Simulation summary

PET-MAD-S 1.6 (machine-learned potential) run on Sc5Bi4Te [Immm] finished: volume per atom = 27.0 Å^3/atom
DFT (PBEsol) run on MoVPt2S8 [P2], on the lattice of MoVPt2Se8 finished: near-Fermi-level density of states (DOS, window half-width ≈ 0.4 eV) = 0.415 states/eV per atom, spin polarization near EF = -14.44 %, maximum spin magnetic moment on a single atom = 0.881 μ_B
DFT (PBEsol) run on TiV2Ta3Ge3 [Amm2], +6.75% shear strain between [001] and [100] finished: average nearest-neighbor distance = 2.523 Å, smallest first-neighbour distance of titanium = 2.450 Å, maximum first-shell Ti–neighbour separation r_max = 3.014 Å
DFT (LDA) run on C14H14PtO16 [P-1] (remark: doubtful: it includes the strain energy of another functional's geometry) finished: ΔHf = -0.87 eV/atom
HISS run on CdHg4Se3Te2 [Cm] finished: volume per atom = 31.0 Å^3/atom
r2SCAN+D3(BJ) run on C12F8AuN5O3 [C2] (remark: doubtful) finished: effective mass of electrons = 4.84 m0
LAK run on TlPbI3 [Cmcm] finished: volume per atom = 44.7 Å^3/atom [measured: volume = 40.81 Å³/atom (diffraction)]
DFT (r2SCAN) run on LiZrPdAl [P-43m] finished: near-Fermi-level density of states (DOS, window half-width ≈ 0.4 eV) = 0.273 states/eV per atom